Calculated properties

* Sc2FeO3S (space group P-6m2), spins alternating (0001) planes: MS2 magnetic moment 0.00 Bohr magnetons per atom
* CdMgAuSn (space group F-43m): PET-MAD-S 1.6 (machine-learned potential) (remark: without LO-TO splitting) highest optical phonon frequency at Γ 146 cm^-1
* ordered Ca$_{0.5}$Sr$_{0.5}$ZrO$_{3}$ (space group P4/mmm): PBE ΔH$_{f}$ -3.21 eV/atom
* zirconium vanadium nitride Zr$_{2}$VN (space group P6$_{3}$/mmc): MACE-MPA-0 (machine-learned potential) (remark: without LO-TO splitting) highest optical phonon frequency at Γ 414 cm^-1
* CSi7 (space group Cm), +1.5% biaxial strain in the (001) plane: WC density of states within about 0.2 eV of the Fermi energy 0.075 states/eV per atom
* zirconium nickel zinc germanide Zr$_{2}$Ni$_{2}$ZnGe (space group Amm2): MACE-MPA-0 (machine-learned potential) G$_{Hill}$ 61.26 GPa, isotropic Young's modulus in the Voigt–Reuss–Hill (VRH) scheme 158.7 GPa, Poisson's ratio (Hill) 0.296, longitudinal wave velocity of the polycrystalline aggregate 5.164 km/s, v$_{t}$ (polycrystal) 2.782 km/s, Debye temperature from elastic wave velocities 372.4 K
* tin hafnium sulfide SnHfS$_{4}$ (space group P3m1): PBE+D3(BJ) ρ$_{calc}$ 5.298 g cm⁻³, mean NN distance 2.558 Å, cell length a 3.633 Å, unit cell dimension c 23.34 Å, average distance from the Hf site to its 6 nearest neighbors 2.543 Å
* copper tungsten sulfide Cu$_{2}$WS$_{4}$, freestanding sheet, uniaxially strained in-plane by +4%, normal to a shortest lattice vector: PET-OMat-S (machine-learned potential) (remark: without LO-TO splitting) highest optical phonon frequency at Γ 441 cm^-1
* Li4In2SbAs (space group P4/mmm): revPBE ΔH$_{f}$ -0.34 eV/atom
* lanthanum arsenide LaAs (space group P6$_{3}$/mmc), starting prototype: wurtzite: RPBE bulk elastic modulus 47 GPa; vs experiment: LaAs (Fm-3m): bulk modulus = 92 GPa
* layered LiNbO$_{2}$, -0.5% (0001) biaxial strain: GW (G0W0@PBE) computed lowest direct bandgap 2.422 eV
* Mg$_{3}$PAs (space group Pmm2), +3% (010) biaxial strain: PBEsol (remark: doubtful) average ε$_{∞}$ 8.217
* Cu (space group Fm-3m): PBE C$_{44}$ 78.04 GPa, Poisson's ratio (Hill) 0.338, longitudinal wave velocity of the polycrystalline aggregate 4.840 km/s, v$_{t}$ (polycrystal) 2.393 km/s, Debye temperature from elastic wave velocities 349.4 K; vs experiment: C44 = 75 GPa (from elastic measurements), Poisson's ratio = 0.34 (isotropic), longitudinal speed of sound = 4660 m/s (ultrasonic), transverse speed of sound = 2300 m/s, or 2.3 km/s (298 K), Debye temperature = 315 K (3-layer polytype, calorimetric, Debye curve fitted where Cm = half of 3R)
* intermetallic CoAl (space group P$\bar{6}$m2): r²SCAN+rVV10 magnetic moment 0.45 Bohr magnetons per atom
* WMo2S4Se2 (space group P3m1), +2.25% uniaxial strain along [1-100]: GFN1-xTB (tight binding) (remark: doubtful: it relaxed to a cell whose proportions differ from the given one's by over 8%) mean atomic volume 18.2 Å³ per atom
* tungsten sulfide WS$_{3}$ (space group P6/mmm): rSCAN density of states within about 0.4 eV of the Fermi energy 0.513 states/eV per atom
* SnPtS2Se2, sheet, +0.8% biaxial strain in its plane: PBE ionization potential (IP) 5.58 eV
* wurtzite AlSb (space group P63mc), -0.5% biaxial strain in the (11-20) plane: PBE strain perpendicular to the (11$\bar{2}$0) plane 0.319 %
* barium manganese oxide BaMnO$_{3}$ (space group P6$_{3}$mc): PBEsol (remark: not the ground state) largest local magnetic moment (spin contribution) 2.688 μB, total energy with respect to the P63cm structure 2.290 meV/atom; vs experiment: BaMnO3 (P63/mmc): ordered moment = 1.31 μB (for Mn, 1.7 K, neutron powder diffraction)
* intermetallic Ni$_{2}$Cu$_{3}$ (space group C2/m), -2% [100] uniaxial strain: r2SCAN total energy per atom referenced to zero strain 3.715 meV/atom, axial stress under uniaxial loading (tensile positive) -5.458 GPa
* intermetallic RuCoNi (space group I4mm), with the lattice vectors of FeCoNi: r2SCAN density of states within about 0.2 eV of the Fermi energy 1.048 states/eV per atom, average band velocity magnitude at E$_{F}$ 3.754 10⁵ m/s, spin polarization P close to the Fermi level -17.32 %
* europium lead sulfide EuPbS$_{2}$ (space group R$\bar{3}$m): SevenNet-0 (machine-learned potential) G$_{Hill}$ 24.51 GPa, isotropic Young's modulus in the Voigt–Reuss–Hill (VRH) scheme 62.95 GPa, C$_{11}$ 79.53 GPa, C$_{12}$ 26.96 GPa, C$_{13}$ 38.32 GPa, C$_{33}$ 71.60 GPa
* barium zinc sulfide Ba$_{2}$ZnS$_{3}$ (space group Pnma), -1.5% (001) biaxial strain: PBE mean atomic volume 27.0 Å³ per atom; vs experiment: unstrained Ba2ZnS3 (Pnma): volume = 26.74 Å³/atom (diffraction)
* cuprite (Cu$_{2}$O): HSE06+D3(BJ) computed E$_{g}$ 1.96 eV; vs experiment: band gap = 2.2 eV (0 K)